AlCu6Si (P4/mmm) / r2SCAN meta-GGA (remark: metallic, and in good metals electrons carry most of the heat) / B/G: 2.51 / longitudinal speed of sound: 5.65 km s⁻¹ / transverse elastic wave velocity vt: 2.88 km s⁻¹ / mean sound speed: 3.23 km s⁻¹ / Debye temp.: 422 K / minimum lattice thermal conductivity: 1.2 W/(m K)
Zn2AgBO4 (I-42m) / r2SCAN meta-GGA / m*_DOS (electrons): 0.31 m₀ / conduction band effective density of states Nc at 300 K: 4.3e+18 cm⁻³ / gap to the next-higher conduction band: 4.78 eV / effective mass (holes): 1.6 m₀ / valence band DOS mass: 5.1 m₀ / effective valence band density of states (300 K): 2.9e+20 cm⁻³
Cs3LaTm2Te6 (C2/m) / r2SCAN+rVV10 (remark: 4f levels left out) / calculated smallest valence-to-conduction band separation at the same k-point: 2.17 eV / calculated band-gap energy (incl. SOC): 1.39 eV / calculated SOC-corrected minimum direct gap: 2.04 eV
SnGaPd6Ba2 (C2/m) / r2SCAN meta-GGA / incompressibility: 73 GPa
Cu4KAsS4 (P21) / r2SCAN meta-GGA / m*_DOS (electrons): 1.5 m₀ / conduction band effective density of states Nc at 300 K: 4.8e+19 cm⁻³ / gap to the next-higher conduction band: 0.24 eV / effective mass (holes): 2.0 m₀ / valence band DOS mass: 2.8 m₀ / effective valence band density of states (300 K): 1.2e+20 cm⁻³
orthorhombic RuB2 / r2SCAN meta-GGA (remark: metallic, and in good metals electrons carry most of the heat) / κe (Wiedemann–Franz, 300 K): 26 W/(m K) / B/G: 1.65 / longitudinal speed of sound: 8.43 km s⁻¹ / transverse elastic wave velocity vt: 4.88 km s⁻¹ / mean sound speed: 5.42 km s⁻¹ / Debye temp.: 777 K / minimum lattice thermal conductivity: 2.3 W/(m K); vs experiment: Debye temperature = 701 K (orthorhombic, ceramic, calorimetric, heat capacity)
Rb2BrCl (R-3m) / r2SCAN+rVV10 / electron effective mass: 0.41 m₀
UNa2N3 (C2/m) / r2SCAN meta-GGA / heat of formation: -0.82 eV atom⁻¹